Simulation summary

WSnS$_{4}$ (space group Imma, orthorhombic), biaxial ε$_{∥}$ = -1%, (001) plane
functional: DFT-r2SCAN
theoretical bandgap: 0.00 eV

Ir$_{3}$Cu$_{3}$Al$_{2}$ (space group R$\bar{3}$m, rhombohedral)
functional: MACE-MPA-0 (machine-learned potential)
cell volume per atom: 13.8 Å³/atom

EuIn2As2 (space group P63/mmc), +2% uniaxial strain along [1-100], other dimensions held
functional: DFT-PBEsol
net spin moment: 1.40 μ_B/atom
experiment: unstrained EuIn2As2 (hexagonal, P63/mmc): saturation moment per atom = 1.4 μB (single crystal, in a saturating field, 5 K, SQUID magnetisation)

Rb$_{2}$WCl$_{6}$ (space group Fm$\bar{3}$m, cubic), at a pressure of 1.5 GPa
functional: DFT-r2SCAN
average DOS within approximately ±0.2 eV of the Fermi level: 1.133 states/eV per atom

BiTeCl (space group P6$_{3}$mc, hexagonal), +1.5% strain along [0001], no Poisson relaxation
functional: rVV10
CBM effective mass: 0.19 m0
experiment: BiTeCl (P63mc): electron mass = 0.2 m_e (doped, in the basal plane, Shubnikov-de Haas oscillations)

wurtzite ZnS
functional: DFT-PBEsol
lattice parameter a: 3.784 Å
lattice parameter c: 6.211 Å
density: 4.203 g/cm³
mean nearest-neighbor separation: 2.320 Å
experiment: a = 3.814, c = 6.258 Å (wurtzite, 298 K), density = 4.09 g/cm³ (wurtzite 2H, X-ray density)

WIrO$_{6}$ (space group P4/mmm, tetragonal), +2.4% strain along [001], no Poisson relaxation
functional: DFT-PBE
average DOS within approximately ±0.2 eV of the Fermi level: 0.409 states/eV per atom

ZrO2 (space group P42/nmc), +1% uniaxial strain along [110]
functional: DFT-r2SCAN
theoretical bandgap: 4.57 eV
experiment: unstrained ZrO2 (tetragonal, P42/nmc): band gap = 5.8 eV

PbCaRu2O6 (space group I-42m)
functional: DFT-PBEsol
average DOS within approximately ±0.2 eV of the Fermi level: 0.657 states/eV per atom
spin polarisation near the Fermi level: -31.62 %
largest atomic spin magnetic moment: 1.000 μ_B

Ta$_{3}$VS$_{10}$ (space group P4mm, tetragonal)
functional: DFT-PBE
heat of formation: -0.49 eV atom⁻¹

In$_{4}$S$_{3}$Se$_{3}$ (space group P2/m, monoclinic), biaxial ε$_{∥}$ = +3%, (001) plane
functional: r²SCAN+D3(BJ)
cell volume per atom: 25.2 Å³/atom

ZnSnSi$_{2}$O$_{7}$ (space group C2, monoclinic)
functional: rigid-ion Morse (force field)
bulk modulus K: 159 GPa